Computed values

crystal & symmetry & system & method & remark & result & experiment \\
\hline
(11-20) rhombohedral HfFe$_3$Co$_8$Ga$_4$ surface & R-3m, no. 166 & - & r²SCAN & - & E$_{ad}$ (intact N$_2$, r2SCAN) -1.10 eV & - \\
InGa7As8 & F-43m & - & HSE06 & - & calculated E$_{gap}$ 1.06 eV & - \\
Sn2Sb2Se5 & P-3m1 & - & HSE06 & - & calculated E$_g$^dir 0.38 eV & - \\
kieserite (MgSO$_4$·H$_2$O) & - & - & r2SCAN+rVV10 & - & magnetic moment per atom 0.00 μ_B/atom & - \\
SrNi4As2 & R-3m & - & r2SCAN+rVV10 & - & shear modulus of elasticity 34 GPa; E 94 GPa & - \\
SmInS3 & R3c & - & r2SCAN+rVV10 & - & K$_0$ 72 GPa & - \\
(001) tetragonal BaNb$_7$O$_9$ surface & P4/mmm, no. 123 & - & RPBE & - & non-dissociative H$_2$O adsorption energy with the RPBE functional -0.57 eV & - \\
triclinic Sr$_4$Hf$_3$TiO$_{12}$ & P-1, no. 2 & - & HSE06 & - & bandgap calculated with spin–orbit coupling (SOC) 4.33 eV & - \\
La4Au & C2/m & - & PBEsol & - & calculated E$_{gap}$ 0.00 eV & - \\
CoAl$_2$O$_4$ spinel & - & - & r2SCAN+rVV10 & - & calculated E$_{gap}$ 2.26 eV & CoAl2O4 (Fd-3m): band gap 3.9 eV (powder, nanostructure, diffuse reflectance) \\
orthorhombic La$_3$GaO$_6$ & Cmc2$_1$, no. 36 & neutral O vacancy & r²SCAN & - & change in net spin moment caused by a single vacancy 0.00 Bohr magnetons & - \\
(112) tetragonal Nb$_5$GaSn$_2$ surface & I4/mcm, no. 140 & - & r²SCAN & - & work function Φ 3.92 eV & - \\
orthorhombic Y2Mo3O12 & Pbcn & - & r2SCAN+U & - & volume 20.9 Å³/atom & Y2Mo3O12 (P-421m): volume 16.54 Å³/atom (293 K, diffraction) \\
orthorhombic TaV$_3$C & Pnma, no. 62 & - & r²SCAN & - & ρ$_{calc}$ 9.47 g/cm³; energy above the convex hull of competing phases 41 meV/atom; crystal binding energy relative to isolated atoms 6.29 eV per atom; D(E$_F$) 0.55 per eV per atom & - \\
TaCu3 & Pmmn & - & r²SCAN & - & K$_0$ 193 GPa & - \\
rhombohedral Sb(N$_3$)$_3$ & R-3, no. 148 & - & r2SCAN+rVV10 & - & hole polaron level above the VBM 1.81 eV; self-trapping energy E$_{ST}$ of a hole 0.488 eV & - \\
Ta$_2$GaC MAX phase & - & B interstitial & r²SCAN & - & binding energy of a single interstitial B atom -1.08 eV; relaxation volume Ω$_{rel}$ of an interstitial boron atom -0.8 Å^3; change in total cell magnetisation on addition of one boron atom 0.00 Bohr magnetons & - \\
orthorhombic K$_2$CrO$_3$ & Cmc2$_1$, no. 36 & - & r²SCAN & - & K$_0$ 46 GPa & - \\
monoclinic KYSiS$_4$ & P2$_1$, no. 4 & - & an estimate of Ce³⁺'s light (PBEsol ΔSCF and a learned potential's force constants) & - & estimated Ce³⁺ Stokes shift 0.28 eV; estimated bandwidth of each component of the Ce³⁺ emission doublet at 300 K 211 meV & - \\
tetragonal ZnGa$_2$TiN$_4$ & I-42m, no. 121 & - & HSE06 & - & calculated E$_g$^dir 4.49 eV; bandgap calculated with spin–orbit coupling (SOC) 4.00 eV & - \\
monoclinic La$_{18}$Mn$_8$AlSb$_{36}$ & C2, no. 5 & - & r²SCAN & - & shear modulus of elasticity 28 GPa; E 72 GPa & - \\
tetragonal ZnAlBS$_4$ & I-4, no. 82 & - & HSE06 & - & calculated E$_g$^dir 4.09 eV & - \\
τ-phase U$_2$Co$_{21}$B$_6$ & - & - & r²SCAN & - & K$_0$ 235 GPa & - \\
monoclinic Ag$_2$ZnSiTe$_3$S & Cm, no. 8 & - & r²SCAN & - & formation energy per atom -0.27 eV per atom & - \\
(10-2) monoclinic CsTeSe$_3$ surface & P2$_1$/c, no. 14 & - & the study of adsorption in HSE06+D4 (starting from r2SCAN+rVV10's structures) & at this coverage & energy change on hydrogen adsorption using the HSE06 hybrid functional with Grimme's D4 dispersion 0.67 eV & - \\
FeB-type YPt & Pnma & (210) surface & r²SCAN & - & E$_{ad}$ (intact H$_2$, r2SCAN) -0.13 eV & - \\
orthorhombic DyHf$_4$N$_6$ & Cmcm, no. 63 & - & r²SCAN & - & K$_0$ 230 GPa & - \\
(10-11) rhombohedral Sc$_2$MgO surface & R-3m, no. 166 & - & r2SCAN+rVV10 & - & surface energy σ 1.42 J/m² & - \\
smirnite (Bi$_2$O$_2$(TeO$_3$)) & - & - & HSEsol & - & volume 16.1 Å³/atom & volume 16.48 Å³/atom (diffraction) \\
InSn16(BF4)7F28 & Cm & (201) surface & r2SCAN+rVV10 & perhaps lowered by a distortion & surface energy σ 0.26 J/m² & - \\
cubic Zr$_{12}$TiSn$_3$O$_{32}$ & I-43m, no. 217 & - & r²SCAN & - & volume 11.2 Å³/atom & - \\
M-LiTa$_3$O$_8$ & - & - & r²SCAN & - & calculated E$_{gap}$ 3.93 eV & - \\